First-principles data

monoclinic SrTaP₂O₈ in C2/m, #12, (001) in-plane biaxial strain of -2% by DFT (r2SCAN) => DOS within ~0.4 eV of E_F 0.282 states/eV per atom, strain energy E_s 3.538 meV/atom, direction-averaged in-plane stress σ_ip (positive for tension) -2.186 GPa
tetragonal TaIr in I4₁/amd, #141 by DFT (r2SCAN) => cell volume per atom 15.9 Å³/atom; vs measured: TaIr (Pmma): volume 15.47 Å³/atom (diffraction)
Ni2CuSn in I-4m2 by PET-OMat-S (machine-learned potential) => bulk modulus 145 GPa
monoclinic Ag₂HgZrSTe₃ in Cm, #8 by DFT (PBEsol) => bulk modulus 32 GPa
In5GaP4Sb2 in C222 by DFT (PBEsol) => isotropic shear modulus μ (Hill approximation) 27.25 GPa, VRH-averaged elastic modulus E 70.69 GPa, isotropic Poisson ratio (VRH) 0.297, empirically estimated Vickers hardness 4.114 GPa, longitudinal wave speed c_L in a polycrystal 4.284 km/s, v_t (polycrystal) 2.302 km/s
monoclinic Cs₂SnCl₄Br₂ in C2/m, #12 by PET-OMAD-S (machine-learned potential) (remark: without LO-TO splitting) => highest-frequency Γ mode without LO–TO splitting 284 cm-1
fluorite-type PtIn₂, (111) in-plane biaxial strain of +1.2% by PET-OMAD-S (machine-learned potential) => strain energy E_s 2.371 meV/atom, direction-averaged in-plane stress σ_ip (positive for tension) 1.460 GPa
rhombohedral zinc silicon arsenide (ZnSiAs₂) in R3m, #160, at 6 GPa by HSE12 => lowest q = 0 optical phonon frequency ν_opt (minus sign if imaginary) 59.35 cm-1
monoclinic LaGaSe₂ in P2₁, #4, (001) in-plane biaxial strain of +3% by optB88-vdW => calculated direct gap E_g,dir 0.922 eV
orthorhombic Sc₃Zr₃Ru₃Cu₂Pt in Imm2, #44 by PET-OMat-S (machine-learned potential) => cell volume per atom 17.4 Å³/atom
Mg2Cu3As in R-3m by hybrid DFT (HSE06) => cell volume per atom 15.2 Å³/atom
monoclinic molybdenum diarsenide (MoAs₂) in C2/m, #12, uniaxial [001] strain of +3% by DFT (r2SCAN) (remark: without LO-TO splitting) => highest-frequency Γ mode without LO–TO splitting 301 cm-1
La2CuZn in R3m by HSE06+D3(BJ) (remark: doubtful: it relaxed to a cell whose proportions differ from the given one's by over 8%) => lowest q = 0 optical phonon frequency ν_opt (minus sign if imaginary) 89.54 cm-1
tetragonal MgNi₂Al in P4/mmm, #123 by DFT (PBEsol) => formation energy -0.40 eV per atom
tetragonal CuAgZnGeS₄ in I4̄, #82 by DFT (LDA) => calculated bandgap 0.27 eV
orthorhombic W₂Cr₃Mo in Amm2, #38 by RPA@r2SCAN => formation energy 0.07 eV per atom
orthorhombic silver dicyanamide (AgC₂N₃) in Pnma, #62, (001) in-plane biaxial strain of +1% by DFT (PBEsol) (remark: without LO-TO splitting) => highest-frequency Γ mode without LO–TO splitting 2336 cm-1
In2P2S2TeSe5 in P1 by DFT (PBEsol) (remark: doubtful) => average ε_∞ 8.217, isotropically averaged refractive index n(λ → ∞) 2.867
rhombohedral K₂RbYI₆ in R3, #146 by DFT (LDA) (remark: doubtful: it includes the strain energy of another functional's geometry) => formation energy -1.76 eV per atom
hexagonal Mn₃Pb in P6₃/mmc, #194 by DFT (PBEsol) => v_t (polycrystal) 2.303 km/s, θ_D from the mean sound velocity 317.8 K
monoclinic KClF₂ in C2/m, #12 by RPA@r2SCAN (remark: doubtful: it includes the strain energy of another functional's geometry) => formation energy -1.75 eV per atom
Pt2PdGe in Fmmm, on the lattice of Pt2NiGe by DFT (r2SCAN) (remark: doubtful: the average over energy may be far from the value at the Fermi level itself, and can even change the other way) => DOS within ~0.2 eV of E_F 0.229 states/eV per atom
TaNiSi in P-62m by r2SCAN+rVV10+SOC => DOS within ~0.2 eV of E_F 0.707 states/eV per atom
rhombohedral In₃Ga₂As₄Sb in R3m, #160 by DFT (r2SCAN) => formation energy -0.32 eV per atom
monoclinic ordered Mo₀.₇₅W₀.₂₅O₃ in Cm, #8 by PET-MAD-S 1.6 (machine-learned potential) => highest Γ-point phonon frequency of the simulation cell 995.4 cm-1
rhombohedral In₂Al₅P₇ in R3m, #160 by DFT (LDA) => average electron effective mass 0.34 m₀
MgZnO2 in P-4m2, +1% uniaxial strain along [001] by PBEsol on HSE06 bands + SOC => directionally averaged electron mobility at 300 K 217.6 cm²/(V s), μ_e along the stress axis at 300 K 216.1 cm²/(V s), μ_n (⊥ stress, avg., 300 K) 218.3 cm²/(V s)
FeGaSi in F-43m by HSEsol (remark: doubtful: a missing or small moment may come from starting with too little spin, or none) => lowest q = 0 optical phonon frequency ν_opt (minus sign if imaginary) 237.1 cm-1
Li4AgNI2 in Immm by DFT (PBEsol) => formation energy -0.78 eV per atom
orthorhombic Cs₃Au₂Cl in Immm, #71 by vdW-DF3-opt1 => formation energy -0.89 eV per atom
hexagonal AgCuMn₂O₄ in P6̄m2, #187 by DFT (r2SCAN) (remark: not the ground state; without LO-TO splitting) => highest-frequency Γ mode without LO–TO splitting 649 cm-1
tetragonal NbNi₂Cu in I4/mmm, #139 by hybrid DFT (HSE06) => lowest q = 0 optical phonon frequency ν_opt (minus sign if imaginary) 160.8 cm-1